In experiments on TmPO4 (I41/amd), the bulk modulus is 144 GPa (zircon, 300 K, high-pressure XRD). When TmPO4 in I41/amd is calculated with PET-OMat, Reuss's bound at 300 K, on a structure that the potential relaxed and DFT didn't, the bulk modulus B$_{0}$ is 134 GPa.
In the lab, TlBr (Pm-3m) shows a bulk modulus of 22.25 GPa (CsCl type, single crystal, 298 K, adiabatic, ultrasonic pulse). We ran vdW-DF3-opt2 on B2 TlBr and found that its bulk modulus B$_{0}$ is 26 GPa.
When LaGaO3 (Pnma) is measured, the bulk modulus is 172 GPa (isothermal equation of state from diffraction to 2.2 GPa). We ran r2SCAN+D3, under hydrostatic pressure on orthorhombic LaGaO3 in Pnma and found that its bulk modulus B$_{0}$ is 183 GPa.
Experimentally, CaMgSi2O6 (C2/c) has a bulk modulus of 113 GPa (clinopyroxene, 298 K, adiabatic). When diopside (CaMgSi2O6) in C2/c is calculated with PBEsol, Reuss's bound, as under hydrostatic pressure, the bulk modulus B$_{0}$ is 103 GPa.
When Al2SiO4(OH)2 in Pnma (on the r2SCAN structure) is calculated with RPA, the bulk modulus B$_{0}$ is 165 GPa.
Experiment gives SnZnP2 (I-42d) a bulk modulus of 69.4 GPa (chalcopyrite, 298 K). When chalcopyrite SnZnP$_{2}$ is calculated with LAK, the bulk modulus B$_{0}$ is 70 GPa.
In the lab, AlCr2C (P63/mmc) shows a bulk modulus of 165 GPa (MAX phase). When AlCr$_{2}$C MAX phase in P6$_{3}$/mmc is calculated with RPBE, the bulk modulus B$_{0}$ is 164 GPa.
Experimentally, BaWO4 (I41/a) has a bulk modulus of 52 GPa (scheelite, 300 K, powder x-ray diffraction under pressure). When scheelite-type BaWO4 in I41/a is calculated with vdW-DF2, the bulk modulus B$_{0}$ is 59 GPa.
When NH4Cl (solid, Pm-3m) is measured, the bulk modulus is 17.8 GPa (single crystal, 298 K, from single-crystal elastic constants, cubic). We ran MS2 on NH4Cl in P-43m and found that its bulk modulus B$_{0}$ is 26 GPa.
We ran rev-vdW-DF2 on Bi4Si3O12 in I-43d and found that its bulk modulus B$_{0}$ is 66 GPa.
As measured, Hf3N4 (I-43d) has a bulk modulus of 227 GPa (powder, compression measurements). We ran revPBE+D3 on cubic Hf$_{3}$N$_{4}$ in I$\bar{4}$3d and found that its bulk modulus B$_{0}$ is 242 GPa.
We ran HSE06+D3 on alpha-quartz-type GaAsO4 in P3121 and found that its bulk modulus B$_{0}$ is 38 GPa.
As measured, Cd2SiO4 (Fddd) has a bulk modulus of 119.5 GPa (thenardite structure, high-pressure structure refinement). We ran PBEsol, Reuss's bound at 300 K, on the crystal relaxed again in that on Cd2SiO4 in Fddd and found that its bulk modulus B$_{0}$ is 109 GPa.
Experimentally, LuPO4 (I41/amd) has a bulk modulus of 169.3 GPa (Hill average of elastic constants measured by Brillouin scattering). When zircon-type LuPO$_{4}$ in I4$_{1}$/amd is calculated with HSE06, Reuss's bound, as under hydrostatic pressure, the bulk modulus B$_{0}$ is 148 GPa.
We ran PBE+U on srebrodolskite (Fe$_{2}$Ca$_{2}$O$_{5}$) and found that its bulk modulus B$_{0}$ is 122 GPa.
Experiment gives Al (Fm-3m) a bulk modulus of 70 GPa. We ran rev-vdW-DF2 on Al in Fm-3m and found that its bulk modulus B$_{0}$ is 76 GPa.